DFT results

| compound | symmetry | system | functional | remark | volume [Å³ per atom] | experiment |
|---|---|---|---|---|---|---|
| TiZrCl<sub>8</sub> | P2 | biaxial ε<sub>∥</sub> = +1.5%, (001) plane | r2SCAN+D3(BJ) | - | 26.5 | - |
| Ge3Si | R3m | - | GFN1-xTB (tight binding) | - | 23.7 | - |
| Zr<sub>2</sub>LaNaO<sub>6</sub> | I-42m | - | GGA-PBE | - | 13.7 | - |
| Tl<sub>5</sub>Th<sub>3</sub> | Cmcm | - | PET-OMat-S (machine-learned potential) | - | 28.9 | - |
| PtHfSe<sub>4</sub> | P2/m | - | MACE-MPA-0+D3(BJ) (machine-learned potential) | - | 22.7 | - |
| Cr<sub>3</sub>C<sub>2</sub>N | P-62m | - | AM05 | doubtful | 7.9 | - |
| stannic oxide | P-3m1 | - | DFT-LDA | - | 12.9 | SnO2 (P42/mnm): volume = 11.92 Å³/atom (diffraction) |
| PbSi<sub>2</sub> | C2/m | - | GGA-PBE | - | 26.5 | - |
| Bi<sub>5</sub>Sb<sub>3</sub>S<sub>12</sub> | Pm | - | r²SCAN | - | 25.9 | - |
| Li2TaNbO6 | R-3 | -4.5% biaxial strain in the (11-20) plane | GGA-PBE | - | 10.2 | - |
| Nb | Im-3m | -1% biaxial strain in the (001) plane | GGA-PBE | - | 18.0 | unstrained Nb (Im-3m): volume = 18.56 Å³/atom (diffraction) |
| L12 AlPt<sub>3</sub> | - | biaxial ε<sub>∥</sub> = +1.6%, (001) plane | PET-OMat-S (machine-learned potential) | - | 15.2 | - |
| GeSi<sub>9</sub>C<sub>2</sub> | P3m1 | biaxial ε<sub>∥</sub> = +2.25%, (0001) plane | GGA-PBE | - | 18.2 | - |
| MoSSe | P6<sub>3</sub>mc | - | rev-vdW-DF2 | - | 19.5 | - |
| 4H-silicon carbide | - | biaxial ε<sub>∥</sub> = -1.5%, (0001) plane | DFT-LDA | - | 9.9 | unstrained SiC (R3m): volume = 10.33 Å³/atom (diffraction) |
| Nb<sub>3</sub>Zr<sub>2</sub>CN<sub>4</sub> | Immm | biaxial ε<sub>∥</sub> = -1%, (001) plane | MACE-MPA-0 (machine-learned potential) | - | 11.5 | - |
| VNb2TaO8 | P2/m | - | SevenNet-l3i5 (machine-learned potential) | - | 12.2 | - |
| Zn4S3Se | Pm | - | Stillinger-Weber (force field) | - | 20.7 | - |
| Zn<sub>2</sub>AgCo | P4/mmm | biaxial ε<sub>∥</sub> = -1%, (001) plane | GGA-PBE | - | 14.0 | - |
| ScZrTaV | Pmm2 | +0.75% biaxial strain in the (001) plane | GGA-PBEsol | - | 18.6 | - |
| sodalite-type tetracalcium trialuminate | - | - | GGA-PBE | - | 15.2 | volume = 15.12 Å³/atom (diffraction) |
| YScSb4 | Amm2 | at 1 GPa | PET-OMat-S (machine-learned potential) | - | 25.6 | - |
| Al<sub>8</sub>Mn<sub>4</sub>Zr | I4/mmm | at p = 6 GPa | r²SCAN | - | 13.4 | - |
| Ga<sub>3</sub>InSe<sub>3</sub>S | P3m1 | - | r2SCAN+D3(BJ) | - | 24.9 | - |